| Crystal | Space group | System | Theory | Remark | Formation energy [eV/atom] | experiment |
|---|---|---|---|---|---|---|
| trigonal Ba2NbS6Ti | P-3m1, no. 164 | - | DFT (LDA) | - | -1.76 | - |
| Ca2Sn | P63/mmc | - | DFT-r2SCAN | doubtful: it includes the strain energy of another functional's geometry | -0.74 | - |
| Ga5P2AsSb2 | Cm | - | DFT-PBEsol | - | -0.23 | - |
| tetragonal CeFe2Ge2La | P4mm, no. 99 | - | DFT-PBEsol | - | -0.55 | - |
| Ga7AlP8 | P3m1 | - | PW91 | doubtful: it includes the strain energy of another functional's geometry | -0.43 | - |
| orthorhombic GdLaRu4Si4 | Cmmm, no. 65 | - | MACE-MPA-0 (machine-learned potential) | - | -0.90 | - |
| ZrTaCSi | R3m | - | DFT-PBEsol | - | -0.61 | - |
| monoclinic Pt4SSe4Te3 | Pm, no. 6 | - | r2SCAN+D3(BJ) | - | -0.42 | - |
| hexagonal GeNi3Pd3Si2 | P-6, no. 174 | - | PBE+rVV10L | doubtful: it includes the strain energy of another functional's geometry | -0.59 | - |
| trigonal Ni2Pt2RuSi4 | P3m1, no. 156 | - | DFT-PBE | - | -0.26 | - |
| cubic CoRu | Pm-3m, no. 221 | - | DFT-PBE | - | 0.34 | - |
| CoPt3Ni2Cu6 | Pmm2 | - | DFT-PBEsol | - | -0.04 | - |
| orthorhombic Ca4Cr2O7 | Cmce, no. 64 | - | PBE+U | - | -2.87 | - |
| tetragonal BiSb | P4/mmm, no. 123 | initial space group P4/mmm | PET-OMat-S (machine-learned potential) | - | 0.08 | - |
| monoclinic BInN2 | C2/m, no. 12 | - | SevenNet-l3i5 (machine-learned potential) | doubtful: it includes the strain energy of another functional's geometry | -0.04 | - |
| tetragonal Ga10Gd2Pt3 | P4/mbm, no. 127 | - | PBE+U | - | -0.53 | - |
| cubic OSn | Fm-3m, no. 225 | - | SevenNet-0 (machine-learned potential) | doubtful: it includes the strain energy of another functional's geometry | -0.85 | OSn (P4/nmm): formation enthalpy = -1.48 eV/atom (single crystal, 298 K) |
| tetragonal O6PbSrZr2 | P4/mmm, no. 123 | - | SCAN | - | -3.18 | - |
| cubic Co2Zr | Fd-3m, no. 227 | - | WC | doubtful: it includes the strain energy of another functional's geometry | -0.38 | formation enthalpy = -107 kJ/mol, or -0.371 eV/atom (298 K, direct synthesis calorimetry) |
| trigonal AgAl3Cu | P3m1, no. 156 | - | PET-OMat-S (machine-learned potential) | - | -0.06 | - |
| monoclinic Si4Ta2TiV | P2/m, no. 10 | - | DFT-PBE | doubtful: it includes the strain energy of another functional's geometry | -0.14 | - |
| orthorhombic GaIn2Sb3 | Imm2, no. 44 | - | DFT-r2SCAN | - | -0.23 | - |
| trigonal ordered Cd0.375Zn0.625S | P3m1, no. 156 | - | SevenNet-l3i5 (machine-learned potential) | - | -0.72 | - |
| tetragonal Ag4CdLa2Mg | P4/mmm, no. 123 | - | DFT-PBEsol | - | -0.25 | - |
| trigonal N3TiWZr | P3m1, no. 156 | - | MACE-MPA-0 (machine-learned potential) | - | -1.16 | - |
| rhombohedral GaIn3S2Se2 | R3m, no. 160 | - | MACE-MPA-0+D3(BJ) (machine-learned potential) | - | -0.55 | - |
| orthorhombic CGeSiSn | Pmm2, no. 25 | - | DFT-PBE | - | 0.43 | - |
| NiC6 | P6/mmm | - | r2SCAN+rVV10 | - | 0.31 | - |
| cubic Ba2BiTaO6 | Fm-3m | - | SevenNet-l3i5 (machine-learned potential) | - | -2.53 | - |
| tetragonal NbO6Pb2Ti | P4mm, no. 99 | - | DFT-PBEsol | - | -2.26 | - |
| hexagonal Al6N5P | P-6m2, no. 187 | - | SevenNet-l3i5 (machine-learned potential) | doubtful: it includes the strain energy of another functional's geometry | -0.32 | - |
| orthorhombic Ir2NbO8V | Pmmm, no. 47 | - | DFT-PBEsol | - | -1.69 | - |